First-principles data

r2SCAN predicts that monoclinic CuGaW2O8 (C2/c) ((100) biaxial strain, ε = +2%) has a longest distance from W to its first shell of neighbours of 2.200 Å and a strain normal to the (100) plane of -1.901 %.

PBEsol predicts that monoclinic In2GeHfO7 (Cm) has a mean distance from the Hf site to its 4 nearest neighbours of 1.966 Å.

PBEsol predicts that hexagonal chromium(III) nitride (P-6m2) (lattice fixed to that of MoN) has a calculated band gap of 0.00 eV.

r2SCAN+D3(BJ) gives monoclinic WHf2TiS5Se3 (Pm) a density of 6.374 g/cm³, a mean distance to the nearest neighbour of 2.489 Å, a lattice constant a of 5.975 Å, a lattice constant b of 3.419 Å, a lattice constant c of 12.57 Å and a β of the conventional cell of 91.21 °.

HSE06@PBE predicts that monoclinic ordered ZrSe1.5S0.5 (Cm) ((100) biaxial strain, ε = +0.5%) has a calculated smallest direct gap of 0.958 eV.

HSE06@PBE predicts that buetschliite (K2CaC2O6) ((0001) biaxial strain, ε = -1.5%) has a calculated band gap of 6.15 eV.

PBEsol gives a freestanding sheet of yttrium trichloride (remark: without LO-TO splitting) a top optical phonon of 310 cm⁻¹.

PBE+D3(BJ) predicts that monoclinic Y4O4SeTe (C2/m) has a volume of 18.0 Å³ per atom.

rev-vdW-DF2 gives cubic beryllium dichloride (Fm-3m) a calculated smallest direct gap of 1.995 eV.

PET-OMAD-S (machine-learned potential) gives orthorhombic RuPtCuAl3 (Pmmm) a volume of 15.9 Å³ per atom.

PET-OMAD-S (machine-learned potential) gives trigonal Ti2MoN3 (P-3m1) an elastic constant C44 of 157.5 GPa, a Poisson's ratio (Hill average) of 0.312, a longitudinal speed of sound in a polycrystal of 8.090 km/s, a transverse speed of sound in a polycrystal of 4.227 km/s and an elastic Debye temperature of 665.6 K.

r2SCAN predicts that a freestanding sheet of BaBrI (remark: doubtful) has an ionization potential of 7.48 eV.

PET-OMat-S (machine-learned potential) gives Pt3PdGe2Si2 (Pm) (at 2 GPa) a volume of 15.9 Å³ per atom.

PBE predicts that tetragonal ordered PbSe0.5S0.5 (P4/mmm) (+1.6% strain applied along the [001] axis) has a mean transverse strain of -0.174 %.

r2SCAN gives orthorhombic HfZrSi2O8 (C222) (+1% strain applied along the [100] axis) (remark: without LO-TO splitting) a top optical phonon of 899 cm⁻¹. When unstrained HfZrSi2O8 (alloy, I41/amd) is measured, the highest zone-centre phonon is 1014 cm⁻¹ (Raman spectroscopy).

LAK gives orthorhombic Sr2PdAu3Ge4 (I212121) (remark: doubtful: it includes the strain energy of another functional's geometry) an energy of formation of -0.46 eV per atom.